We ran GGA-PBEsol on Ir2CoSi6 [P-3m1] and found that its formation energy is -0.55 eV per atom. We ran GGA-PBEsol on Sn2GaLiO6 [R3] and found that its bulk modulus is 144 GPa. We ran PET-OMAD-S (machine-learned potential) on Al5Ru3 [I4mm] and found that its formation energy is -0.41 eV per atom. When TaHfMoRh [P4mm] is calculated with PET-OMat-S (machine-learned potential), the bulk modulus is 197 GPa. We ran HSE on AlMn4C [I422] and found that its density of states within about 0.2 eV of the Fermi level is 0.354 states/eV per atom. We ran PET-OMat-S (machine-learned potential) on Y3Au2In [P4/mmm] (+2% biaxial strain in the (100) plane) and found that its lowest optical phonon at the zone centre (negative if imaginary) is 41.32 cm⁻¹. We ran r²SCAN on ScLuS2BrCl [Pmm2] (remark: doubtful: it includes the strain energy of another functional's geometry) and found that its formation energy is -2.29 eV per atom. When HfCa6Se7S [I4mm] is calculated with GGA-PBEsol, the mean electron effective mass is 0.50 electron masses. We ran HSE on aluminum monoxycarbide [P-4m2] and found that its calculated smallest direct gap is 2.331 eV. When MoW2Ta2 [I4mm] is calculated with optB88-vdW (remark: doubtful: it includes the strain energy of another functional's geometry), the formation energy is -0.14 eV per atom. We ran DFT-LDA on BeHgMgS3 [Imm2] (-3% biaxial strain parallel to (001)) and found that its calculated band gap is 1.49 eV. When hexagonal lithium phosphide is calculated with HSE, the lattice constant a is 4.205 Å, the lattice constant c is 7.517 Å, the density is 1.494 g/cm³, the mean distance to the nearest neighbour is 2.457 Å and the mean distance from P to its 11 nearest neighbours is 2.607 Å. Measurements on it find a = 4.273 Å (Na3As type) and a density of 1.43 g/cm³ (hexagonal). We ran HSE on NbPd3 [P63/mmc] (remark: doubtful: it includes the strain energy of another functional's geometry) and found that its formation energy is -0.52 eV per atom. When D022 tantalum trialuminide (+2% biaxial strain parallel to (001)) is calculated with HISS+SOC, the volume is 16.0 Å³ per atom. In experiments on unstrained TaAl3 (I4/mmm), the volume is 15.75 Å³/atom (293 K, diffraction). We ran vdW-DF2 on AlIn2La [P4/mmm] and found that its elastic constant C33 is 63.71 GPa, its elastic constant C44 is 22.78 GPa, its Poisson's ratio (Hill average) is 0.266, its longitudinal speed of sound in a polycrystal is 3.435 km/s, its transverse speed of sound in a polycrystal is 1.938 km/s and its elastic Debye temperature is 209.6 K. We ran HSE on Sn2Zn2MgSe5 [R3m] and found that its calculated band gap is 0.00 eV.